DFT results

compound & space group & case & functional & remark & result & experimental value \\
\hline
In2TeSe & Cm & - & PBE0@PBE & - & computed E_g^dir 1.447 eV & - \\
InAlPAs & Pmm2 & - & PBEsol & without LO-TO splitting & highest optical phonon frequency at Γ 399 cm⁻¹ & - \\
TaNbCo6 & P-6m2 & - & PBEsol & - & enthalpy of formation -0.25 eV per atom & - \\
SnSi5C6 & P3m1 & +1.5% [0001] uniaxial strain & MACE-MPA-0 (machine-learned potential) & - & E(ε) − E(0) 3.309 meV atom⁻¹; σ_uniaxial (tensile > 0) 6.129 GPa & - \\
VWSe4 & - & sheet, on the lattice of MoWSe4 & PBEsol & - & mean density of states in a window of roughly ±0.2 eV centred on E_F 0.644 states/eV per atom; maximum atom-resolved spin moment 0.261 Bohr magnetons & - \\
AlB2-type WB2 & P6/mmm & - & revPBE & - & cell volume per atom 8.9 Å^3/atom & volume 8.03 Å³/atom (diffraction) \\
Ga6BSb7 & R3m & - & PET-MAD-S 1.6 (machine-learned potential) & - & enthalpy of formation -0.09 eV per atom & - \\
TaMoSe4 & - & sheet & r2SCAN & - & E_vac − E_F 5.56 eV & - \\
LiCuBr2 & Pmn2_1 & - & PBE & - & m_e* 0.29 m_e & - \\
dicopper antimonide & P4/nmm & (001)-plane biaxial strain: +0.75% & PET-OMAD-S (machine-learned potential) & - & E(ε) − E(0) 0.659 meV atom⁻¹; average in-plane normal stress (+ tensile, − compressive) 0.876 GPa & - \\
La2ScV & Pmm2 & - & LDA & - & unit-cell edge length b 4.996 Å; c-axis length 5.671 Å; D_calc 6.387 g/cm^3; mean nearest-neighbor separation 3.094 Å & - \\
CuScSe2 & I-42d & - & PBE & - & enthalpy of formation -0.98 eV per atom & - \\
MnHfO3 & R3c & (0001)-plane biaxial strain: +0.75% & PBE & - & cell volume per atom 12.2 Å^3/atom & - \\
CoFe & Cmmm & +1.5% [100] uniaxial strain & MEAM (force field) & - & cell volume per atom 11.4 Å^3/atom & unstrained CoFe (Pm-3m): volume 11.66 Å³/atom (diffraction) \\
In2AlGaS6 & P1 & - & r2SCAN & - & unit-cell edge length a 6.760 Å; unit-cell edge length b 6.760 Å; c-axis length 7.257 Å; D_calc 3.509 g/cm^3; mean nearest-neighbor separation 2.276 Å; shortest Ga–neighbor distance in the first coordination shell 2.198 Å & - \\
GeSi15 & Amm2 & biaxially strained by +1.5% in the (010) plane, cell otherwise fixed & Tersoff (force field) & - & E(ε) − E(0) 6.192 meV atom⁻¹; average in-plane normal stress (+ tensile, − compressive) 3.223 GPa & - \\
MgHg2STe2 & P3m1 & - & r2SCAN & - & lowest zone-center optical phonon frequency (negative if imaginary) 14.89 cm⁻¹ & - \\
tetragonal sodium niobate & P4/mbm & - & PBEsol & - & mean clamped-ion dielectric constant 6.264 & - \\
MnFeAl2Sn2 & P-4m2 & (001)-plane biaxial strain: -3.6% & MACE-MPA-0 (machine-learned potential) & - & E(ε) − E(0) 18.50 meV atom⁻¹; average in-plane normal stress (+ tensile, − compressive) -4.984 GPa & - \\
ZrHf3O8 & C2/m & pressurized to 6 GPa & HSE06 & - & computed E_g^dir 5.599 eV & - \\
CrFePtPd & Pmm2 & cell parameters taken from CrFePtNi & PBEsol & - & net magnetization 0.00 μB per atom & - \\
LaScCu2O4 & C2/m & - & PBE & - & D_calc 4.968 g/cm^3; mean nearest-neighbor separation 1.938 Å; unit-cell edge length a 11.57 Å; unit-cell edge length b 3.542 Å; c-axis length 6.198 Å; ∠(a, c) of the conventional cell 99.41 deg & - \\
Hf2ZrO6 & I4/mmm & at 8 GPa & SevenNet-l3i5 (machine-learned potential) & - & cell volume per atom 10.7 Å^3/atom & - \\
B3 aluminum antimonide & - & - & PW91 & - & computed band gap 1.28 eV & band gap 1.6 eV (300 K) \\